Calculated properties

KCa4(BO3)3 (No. 40); HSE06, on the structure from r2SCAN; electronic permittivity in HSE06 2.88
CsLaW2O8 (No. 164); HSE06, on the structure from r2SCAN; electronic permittivity in HSE06 2.57
LiAgF4 (No. 12); HSE06, on the structure from r2SCAN; electronic permittivity in HSE06 2.71
Sr(ClO2)(IO3) (No. 8); HSE06, on the structure from r2SCAN; electronic permittivity in HSE06 2.78
Ca(ClO2)2 (C2/m); HSE06, on the structure from r2SCAN+rVV10; electronic permittivity in HSE06 3.02
MoO3·2H2O (No. 1); HSE06, on the structure from r2SCAN+rVV10; electronic permittivity in HSE06 3.17
CaAuCl3 (No. 10); HSE06, on the structure from r2SCAN+rVV10; electronic permittivity in HSE06 2.91
Li2Si5O11 (No. 5); HSE06, on the structure from r2SCAN+rVV10; electronic permittivity in HSE06 2.18
NaZnZr2F11 (No. 12); HSE06, on the structure from r2SCAN; electronic permittivity in HSE06 2.13
MgCd(SCN)4 (No. 4); HSE06, on the structure from r2SCAN; electronic permittivity in HSE06 2.25
NbBO4 (I41/amd); HSE06, on the structure from r2SCAN; electronic permittivity in HSE06 5.04
TlC2O2 (No. 12); HSE06, on the structure from r2SCAN; electronic permittivity in HSE06 3.71
Na4Si3B3O12Cl (No. 218); HSE06, on the structure from r2SCAN+rVV10; electronic permittivity in HSE06 2.31
BaTeO3 (No. 160); HSE06, on the structure from r2SCAN; electronic permittivity in HSE06 4.16
Li3LuAs2 (P-3m1); HSE06, on the structure from r2SCAN; electronic permittivity in HSE06 10.23
CsZnAuCl4 (C2); HSE06, on the structure from r2SCAN+rVV10; electronic permittivity in HSE06 2.75
RbSc(SO4)2 (No. 12); HSE06, on the structure from r2SCAN+rVV10; electronic permittivity in HSE06 2.42
LiSbO2 (No. 15); HSE06, on the structure from r2SCAN; electronic permittivity in HSE06 4.50
K2NiF4-type Ba2ZrS4; HSE06, on the structure from r2SCAN+rVV10; electronic permittivity in HSE06 6.02
wurtzite LiF; HSE06, on the structure from r2SCAN; electronic permittivity in HSE06 1.79 [measured: LiF (Fm-3m): electronic permittivity 1.92]
LiAuF4 (No. 12); HSE06, on the structure from r2SCAN; electronic permittivity in HSE06 2.45
NbP5O15 (No. 1); HSE06, on the structure from r2SCAN; electronic permittivity in HSE06 2.68
KLiZn(N3)4 (I222); HSE06, on the structure from r2SCAN; electronic permittivity in HSE06 2.23
HfO(ClO2)2 (No. 20); HSE06, on the structure from r2SCAN; electronic permittivity in HSE06 2.85